Simulation summary

| compound | space group | case | theory | remark | result | measured |
|---|---|---|---|---|---|---|
| L12 Pb3La | - | - | rev-vdW-DF2 | - | density of states within about 0.4 eV of the Fermi level 0.564 states/eV per atom; shear modulus (Hill average) 18.41 GPa; Young's modulus (Hill average) 48.79 GPa; elastic constant C11 62.12 GPa; elastic constant C12 38.75 GPa; elastic constant C44 24.96 GPa | - |
| monoclinic ZrSi3O8 | P2/m, no. 10 | - | GGA-PBEsol | - | mean distance from Si to its 6 nearest neighbours 1.813 Å | - |
| monoclinic Al4P3As | Cm, no. 8 | - | GGA-PBEsol | - | hole mass (harmonic mean over directions) 0.315 m_e; shear modulus (Hill average) 44.16 GPa; Young's modulus (Hill average) 112.5 GPa | - |
| monoclinic MoWTe2Se2 | Pm, no. 6 | - | PET-OMAD-S+D3(BJ) (machine-learned potential) | - | volume 21 Å³ per atom | - |
| trigonal LuLaO3 (11-20) | P3m1, no. 156 | 3.8 Å film | MACE-MPA-0 (machine-learned potential) | - | surface energy 1.0 J/m² | - |
| C54-TiSi2 (010) | - | 10.2 Å film | revPBE | - | calculated band gap 0.0 eV | bulk TiSi2 (Fddd): band gap 0 eV (a metal, no gap) |
| trigonal AlInSb2 (11-20) | P3m1, no. 156 | 4.5 Å film | HSE06@PBE | - | electron affinity 3.5 eV | - |
| rhombohedral NbTiC2 (11-20) | R-3m, no. 166 | 4.6 Å film | r²SCAN | - | mean distance to the nearest neighbour 2.146 Å; distance between the film's outermost nuclei 3.120 Å; shortest distance between two atoms 2.081 Å | - |
| trigonal HgCd5S6 | P3m1, no. 156 | neutral V_Cd (site 4 of 5), 36-atom cell, from the pure elements | r2SCAN+rVV10 | doubtful: it includes the strain energy of another functional's geometry | defect formation energy 4.3 eV | - |
| trigonal Sn3ZrSe8 | P-3m1, no. 164 | sheet, 1 layer | PBE+D3(BJ) | - | ionization potential 5.9 eV | - |
| YMg2 Laves phase | - | - | GGA-PBEsol | - | lattice constant a 6.005 Å; lattice constant c 9.736 Å; density 3.005 g/cm³; mean distance to the nearest neighbour 3.130 Å; shortest distance between two atoms 2.923 Å | a = 6.038, c = 9.8 Å (hexagonal, hP12) |
| monoclinic SnSi3CGe3 (010) | Cm, no. 8 | 7.7 Å film | PET-MAD-S 1.6 (machine-learned potential) | - | surface energy 1.2 J/m² | - |
| trigonal Al2Ga3InP6 | P3m1, no. 156 | Si_Ga (site 2 of 3), 16.7% Si | r²SCAN | doubtful | net spin moment of the cell 0.116 μB; largest spin moment on one atom 0.018 μB | - |
| Ni5Cu | Cm | - | GGA-PBE | - | mean distance from Ni to its 12 nearest neighbours 2.500 Å | - |
| tetragonal LaSi2TaO8 | I-4m2, no. 119 | - | GGA-PBEsol | doubtful | mean electron mass 2.15 electron masses | - |
| orthorhombic Nb2O5 (010) | Pmmn, no. 59 | 6.4 Å film | r²SCAN | - | surface energy 0.8 J/m² | - |
| SC16 GaAs (001) | - | 7.1 Å film | DFT-LDA | - | calculated band gap 1.3 eV | bulk GaAs (phase not stated): band gap 1.4 eV (cesiated surface) |
| LaYTa2O8 | P2 | Nb substituting for Ta (site 1 of 2), 1 in 4 | GGA-PBE | - | calculated widest gap near the Fermi level 3.610 eV; calculated gap between filled and empty levels 3.610 eV | - |
| CrAs | Pnma | (010) surface, 7.2 Å film | r²SCAN | - | net moment 1.5 μB per atom | - |
| trigonal W2S3Se | P3m1, no. 156 | vanadium-for-W substitution (next to 6 S), 12.5% V | GFN1-xTB (tight binding) | - | calculated widest gap near the Fermi level 0.599 eV; calculated gap between filled and empty levels 0.000 eV | - |
| hexagonal Zn2SSe (10-10) | P6_3mc, no. 186 | 10.3 Å film | GGA-PBE | - | calculated smallest direct gap 1.407 eV | - |
| trigonal PdCoNi (11-20) | P3m1, no. 156 | 6.6 Å film | GGA-PBE | - | density of states within about 0.2 eV of the Fermi level 1.193 states/eV per atom; spin polarisation near the Fermi level -70.07 %; largest spin moment on one atom 2.065 μB | - |
| monoclinic Al2GaInO6 | Cm, no. 8 | Cd_Al (6-fold site), 1 in 6 | GGA-PBEsol | - | net spin moment of the cell 1 μB; largest spin moment on one atom 0.144 μB | - |
| GaInAl4Se6 | - | sheet | GGA-PBE | - | energy of formation -0.7 eV per atom | - |
| monoclinic In3PAs2 | C2, no. 5 | - | DFT-LDA | - | energy of formation -0.2 eV per atom | - |
| willemite-II Si3N4 | - | Ga_Si, 1 in 12 | MS2 | - | net spin moment of the cell 1 μB; largest spin moment on one atom 0.079 μB | - |
| Sn | - | (100) film, about 9 Å thick, with Al for the outermost Sn | GGA-PBE | - | calculated band gap 0.0 eV | - |
| rhombohedral AlGa2InO6 | R3, no. 146 | neutral Al_Ga (site 2 of 2), 40-atom cell | GGA-PBEsol | - | mean outward shift of the defect site's first shell of neighbours -0.053 Å; largest shift of a host atom 0.063 Å | - |
| monoclinic ZrHfCo4Si4 (010) | C2/m, no. 12 | 7.4 Å film | RPBE | - | density of states within about 0.2 eV of the Fermi level 1.007 states/eV per atom | - |
| rock-salt TiN (110) | - | 10.4 Å film | GGA-PBE | - | work function 3.1 eV | TiN (Fm-3m): work function 3.74 eV |
| monoclinic SnGeSSe | P2_1/m, no. 11 | sheet, 1 layer | PBE0@PBE | - | calculated smallest direct gap 2.266 eV | - |
| HfSe2 | - | sheet | GGA-PBEsol | - | lattice constant a 3.710 Å; mean distance to the nearest neighbour 2.655 Å; height between the outermost atoms 3.137 Å; mean distance from Hf to its 6 nearest neighbours 2.655 Å | - |